{"compound": "LaYZnGa", "space_group": "Imm2, no. 44", "method": "HSE", "density of states within about 0.4 eV of the Fermi level [states/eV per atom]": 0.575}
{"compound": "ordered Sn0.4Si0.4Ge0.2", "space_group": "R3m, no. 160", "method": "optB88-vdW", "density of states within about 0.4 eV of the Fermi level [states/eV per atom]": 0.059}
{"compound": "Au4In7Cu", "space_group": "P-43m, no. 215", "method": "HSE", "density of states within about 0.4 eV of the Fermi level [states/eV per atom]": 0.335}
{"compound": "C14 Be2Mo", "space_group": "P63/mmc", "method": "HSE", "density of states within about 0.4 eV of the Fermi level [states/eV per atom]": 0.218}
{"compound": "PtCuTe4", "space_group": "P2/m, no. 10", "method": "r²SCAN", "density of states within about 0.4 eV of the Fermi level [states/eV per atom]": 0.466}
{"compound": "CaMo2O5", "space_group": "P2_1/m, no. 11", "system": "-1.5% (100) biaxial strain", "method": "GGA-PBEsol", "remark": "doubtful: it relaxed to a cell whose proportions differ from the given one's by over 8%", "density of states within about 0.4 eV of the Fermi level [states/eV per atom]": 0.433, "energy relative to the unstrained cell [meV/atom]": 4.598, "mean in-plane stress, positive in tension [GPa]": -3.930}
{"compound": "Fe6AlGaGe4", "space_group": "Immm, no. 71", "method": "r²SCAN", "density of states within about 0.4 eV of the Fermi level [states/eV per atom]": 0.444, "spin polarisation near the Fermi level [%]": -19.73, "highest zone-centre vibration of the computed cell [cm⁻¹]": 379.8, "largest spin moment on one atom [μB]": 2.254, "energy of mixing from Fe3GaGe2 and Fe3AlGe2 in the P6/mmm structure [meV/atom]": -0.881}
{"compound": "TiSi", "space_group": "Cmcm", "method": "MS-PBEl", "density of states within about 0.4 eV of the Fermi level [states/eV per atom]": 0.443}
{"compound": "HfZrPb4", "space_group": "P-1", "method": "vdW-DF-cx", "density of states within about 0.4 eV of the Fermi level [states/eV per atom]": 0.454}
{"compound": "Sc6Zn2HgAl3", "space_group": "Cmmm, no. 65", "method": "GGA-PBEsol", "density of states within about 0.4 eV of the Fermi level [states/eV per atom]": 0.660, "shear modulus (Hill average) [GPa]": 42.79, "Young's modulus (Hill average) [GPa]": 109.6, "highest zone-centre vibration of the computed cell [cm⁻¹]": 307.3, "energy of mixing from Sc2ZnAl and Sc2HgAl in the P4/mmm structure [meV/atom]": 5.972, "Poisson's ratio (Hill average)": 0.281}
{"compound": "Ta3Nb2Mo", "space_group": "Cmmm, no. 65", "method": "LDA", "density of states within about 0.4 eV of the Fermi level [states/eV per atom]": 1.178}
{"compound": "Ca6MgCd3Al2", "space_group": "I4mm, no. 107", "method": "HSE", "density of states within about 0.4 eV of the Fermi level [states/eV per atom]": 0.496}
{"compound": "Ni5Sn", "space_group": "Cmmm, no. 65", "method": "r²SCAN", "density of states within about 0.4 eV of the Fermi level [states/eV per atom]": 0.939, "spin polarisation near the Fermi level [%]": -53.27, "largest spin moment on one atom [μB]": 0.545}
{"compound": "HfZr2Co6Sn3", "space_group": "Immm", "method": "PBEsol+SOC", "density of states within about 0.4 eV of the Fermi level [states/eV per atom]": 0.490, "largest spin moment on one atom [μB]": 1.068, "largest orbital moment on one atom, in size [μB]": 0.056}
{"compound": "AuIn", "space_group": "P4/nmm", "method": "HSEsol", "density of states within about 0.4 eV of the Fermi level [states/eV per atom]": 0.255}
{"compound": "Zr3Te4Se2", "space_group": "Cm, no. 8", "method": "r²SCAN", "density of states within about 0.4 eV of the Fermi level [states/eV per atom]": 0.213}
{"compound": "Pt2CuAg5", "space_group": "I4/mmm, no. 139", "method": "r2SCAN+D3(BJ)-ATM+SOC", "density of states within about 0.4 eV of the Fermi level [states/eV per atom]": 0.329, "energy of mixing from PtCu3 and PtAg3 in the Pm-3m structure [meV/atom]": 51.23}
{"compound": "LaMn2Ge2N", "space_group": "Cmmm, no. 65", "system": "+2% biaxial strain in (001), no Poisson relaxation", "method": "r²SCAN", "density of states within about 0.4 eV of the Fermi level [states/eV per atom]": 0.505, "highest zone-centre vibration of the computed cell [cm⁻¹]": 343.3, "largest spin moment on one atom [μB]": 3.292, "energy relative to the unstrained cell [meV/atom]": 9.054, "mean in-plane stress, positive in tension [GPa]": 4.172}
{"compound": "Ba2Mg3CdGe4", "space_group": "C222, no. 21", "method": "HISS", "density of states within about 0.4 eV of the Fermi level [states/eV per atom]": 0.175, "energy of mixing from BaMg2Ge2 and BaCd2Ge2 in the I4/mmm structure [meV/atom]": -9.130}
{"compound": "Ta3MoW2B6", "space_group": "C2", "method": "GGA-PBEsol", "density of states within about 0.4 eV of the Fermi level [states/eV per atom]": 0.335, "shear modulus (Hill average) [GPa]": 210.5, "Young's modulus (Hill average) [GPa]": 519.5, "highest zone-centre vibration of the computed cell [cm⁻¹]": 688.4, "energy of mixing from TaMoB2 and TaWB2 in the Amm2 structure [meV/atom]": -1.481, "Poisson's ratio (Hill average)": 0.234}
{"compound": "SrCaPtAg", "space_group": "C2, no. 5", "method": "HSE", "density of states within about 0.4 eV of the Fermi level [states/eV per atom]": 0.356}
{"compound": "NbAgCo4", "space_group": "F-43m", "method": "r²SCAN", "density of states within about 0.4 eV of the Fermi level [states/eV per atom]": 0.972, "spin polarisation near the Fermi level [%]": -49.28, "largest spin moment on one atom [μB]": 1.772}
{"compound": "Ni3Ag", "space_group": "Pmm2", "method": "r²SCAN", "density of states within about 0.4 eV of the Fermi level [states/eV per atom]": 1.065, "spin polarisation near the Fermi level [%]": -71.44, "largest spin moment on one atom [μB]": 0.797}
{"compound": "Hf5S3Se5Te2", "space_group": "P3m1, no. 156", "system": "+1.5% (0001) biaxial strain", "method": "r2SCAN+D3(BJ)", "density of states within about 0.4 eV of the Fermi level [states/eV per atom]": 0.180, "energy relative to the unstrained cell [meV/atom]": 4.924, "mean in-plane stress, positive in tension [GPa]": 1.990}
{"compound": "Au2Ag8InSb", "space_group": "C2/m, no. 12", "system": "at a pressure of 5 GPa", "method": "HSE12", "remark": "doubtful", "density of states within about 0.4 eV of the Fermi level [states/eV per atom]": 0.191}
{"compound": "Sn4As7N", "space_group": "R3, no. 146", "method": "vdW-DF2", "density of states within about 0.4 eV of the Fermi level [states/eV per atom]": 0.619}
{"compound": "A15 Nb3Rh", "method": "LDA", "density of states within about 0.4 eV of the Fermi level [states/eV per atom]": 0.914}
{"compound": "PVO4", "space_group": "I4_1/amd, no. 141", "measured": "PVO4 (Cmcm): ordered moment = 0.8 μB (for V, 2 K, neutron powder diffraction)", "method": "rSCAN", "density of states within about 0.4 eV of the Fermi level [states/eV per atom]": 0.247, "spin polarisation near the Fermi level [%]": 100, "largest spin moment on one atom [μB]": 1.943}
{"compound": "Ti3Fe2Ni", "space_group": "P4/mmm, no. 123", "method": "GGA-PBEsol", "density of states within about 0.4 eV of the Fermi level [states/eV per atom]": 0.876, "highest zone-centre vibration of the computed cell [cm⁻¹]": 326.2}
{"compound": "ordered Hf0.5Ti0.5B2", "space_group": "P6/mmm, no. 191", "system": "2/2 superlattice", "method": "HSE", "remark": "doubtful: the average over energy may be far from the value at the Fermi level itself, and can even change the other way", "density of states within about 0.4 eV of the Fermi level [states/eV per atom]": 0.093}
{"compound": "La2W4SiGe3C2", "space_group": "I4mm", "system": "+1.6% uniaxial strain along [110], other dimensions held", "method": "LDA", "density of states within about 0.4 eV of the Fermi level [states/eV per atom]": 0.482}
{"compound": "TaNbPt2S6Se2", "space_group": "Cm, no. 8", "system": "-4.5% biaxial strain in (001), no Poisson relaxation", "method": "GFN1-xTB (tight binding)", "density of states within about 0.4 eV of the Fermi level [states/eV per atom]": 0.495, "energy relative to the unstrained cell [meV/atom]": 31.08, "mean in-plane stress, positive in tension [GPa]": -8.022}